Simulation summary

compound & space group & system & theory & calculated VBM–CBM gap [eV] & experiment \\
\hline
orthorhombic TiNb$_{3}$ & Immm, no. 71 & - & GGA-PBEsol & 0.00 & - \\
hexagonal FrLuS$_{2}$ & P6$_{3}$/mmc, no. 194 & in the FrLuSe$_{2}$ lattice & DD-r2SCANH & 3.68 & - \\
Hg2Mg2STe2Se & Amm2 & on the lattice of Cd2Mg2STe2Se & DFT-LDA & 0.23 & - \\
In2AlSb3 & Cm & - & HSE06 hybrid DFT & 0.80 & - \\
ZnGeO3 & R32 & - & HISS & 4.76 & - \\
rhombohedral In$_{3}$Ga$_{3}$AlP$_{7}$ & R3m, no. 160 & - & HSE06 hybrid DFT & 1.71 & - \\
chalcopyrite copper gallium telluride & - & +3% strain applied along the [100] axis & HSE06 hybrid DFT & 1.26 & CuGaTe2 (I-42d): band gap = 1.24 eV (300 K, p-type) \\
BaSn2Ge2 & I4/mmm & - & HSE06 hybrid DFT & 0.00 & - \\
Mg2NbAg3 & P4/mmm & on the lattice of Mg2NbPd3 & r2SCAN meta-GGA & 0.00 & - \\
tetragonal TaFe$_{2}$Rh & I4/mmm, no. 139 & - & BEEF-vdW & 0.00 & - \\
hexagonal LaIr$_{3}$B$_{2}$ & P6/mmm, no. 191 & - & GGA-PBEsol & 0.00 & band gap = 0 eV (a metal, no gap) \\
cubic BaSrAgBi & F-43m, no. 216 & (111) biaxial strain, ε$_{∥}$ = +4.5%, ε$_{⊥}$ = 0 & HSE06 hybrid DFT & 0.26 & - \\
monoclinic nitrosyl chloride (NOCl) & P2$_{1}$/c, no. 14 & P = 6 GPa & DFT-LDA & 1.26 & - \\
triclinic TiSe$_{2}$Cl$_{2}$ & P-1, no. 2 & - & HSE06+D3 & 1.82 & - \\
trigonal CsLiHgF$_{6}$ & P312, no. 149 & - & PBEsol+D3(BJ) & 0.00 & - \\
tetragonal tungsten trioxide & P4/nmm, no. 129 & (100) biaxial strain, ε$_{∥}$ = -3.6%, ε$_{⊥}$ = 0 & RS-DDH & 1.96 & WO3 (P21/c): band gap = 2.8 eV (n-type) \\
rhombohedral Cd$_{2}$Zn$_{5}$S$_{7}$ & R3m, no. 160 & - & HSE06 hybrid DFT & 2.58 & - \\
cubic HfRuAl$_{2}$ & F-43m, no. 216 & in the TiRuAl$_{2}$ lattice & HSE06 hybrid DFT & 0.68 & - \\
rhombohedral ordered Sn$_{0.25}$Si$_{0.75}$ & R3m, no. 160 & (0001) biaxial strain, ε$_{∥}$ = +1.6%, ε$_{⊥}$ = 0 & HSE06 hybrid DFT & 0.80 & - \\
SnGe3C6 & I-4m2 & - & GFN1-xTB (tight binding) & 0.38 & - \\
tetragonal LaCu$_{2}$Zn$_{2}$ & I4/mmm, no. 139 & - & HSE06 hybrid DFT & 0.00 & - \\
trigonal ordered Cd$_{0.75}$Hg$_{0.25}$S$_{0.5}$Te$_{0.5}$ & P3m1, no. 156 & - & B1WC & 0.55 & - \\
cubic SrScIr$_{4}$ & F-43m, no. 216 & - & HISS & 0.00 & - \\
monoclinic ordered Mg$_{0.75}$Zn$_{0.25}$O & C2/m, no. 12 & - & SCAN0 & 6.35 & - \\